How well do first-principles methods describe C6H15N3O10P2 (P21)?

Volume. Calculations give 8.92 Å³/atom with r2SCAN+rVV10. Measurements give 9.29 Å³/atom (293 K, diffraction), 9.22 Å³/atom (120 K, diffraction), 9.30 Å³/atom (294 K, diffraction) and 9.14 Å³/atom (120 K, diffraction).